PBEsol run on cubic KF (potassium fluoride) in Fm-3m, P = 10 GPa finished: bulk modulus = 80 GPa [measured: KF (rocksalt, Fm-3m) at ambient pressure: bulk modulus = 30.5 GPa (293 K)]
PET-OMAD-S (machine-learned potential) run on TaV2B6 in R-3m finished: bulk modulus = 262 GPa
PET-MAD-S 1.6 (machine-learned potential) run on hexagonal ordered Ta0.5Nb0.5B in P-6m2 finished: bulk modulus = 174 GPa
PBEsol run on tetragonal Ti2VCN2 in I4mm finished: bulk modulus = 300 GPa
PET-OMAD-S (machine-learned potential) run on tetragonal NbP (niobium phosphide) in I4_1md finished: bulk modulus = 177 GPa [measured: bulk modulus = 207 GPa (synchrotron XRD in a diamond anvil cell)]
PBEsol run on MgZnSe2 in R-3m finished: bulk modulus = 73 GPa
SevenNet-0 (machine-learned potential) run on trigonal hafnium titanium carbide (HfTi2C3) in P-3m1 finished: bulk modulus = 253 GPa
PBEsol run on tetragonal TiSiC2 in P-4m2, ε_biax = +2% in the (110) plane finished: bulk modulus = 180 GPa
PBEsol run on rock-salt barium telluride, uniaxial strain ∥ [110]: -1.5% finished: bulk modulus = 33 GPa [measured: unstrained BaTe (Fm-3m): bulk modulus = 34.1 GPa (298 K, isothermal)]
PBEsol run on BGaP2 in P-4m2 finished: bulk modulus = 117 GPa
PBEsol run on tetragonal InAl2N2As in I-4m2 finished: bulk modulus = 121 GPa
PBEsol run on rock-salt magnesium oxide, shear strain of +6.75% between the [001] and [110] directions finished: bulk modulus = 158 GPa [measured: unstrained MgO (periclase, Fm-3m): bulk modulus = 160 GPa (isothermal)]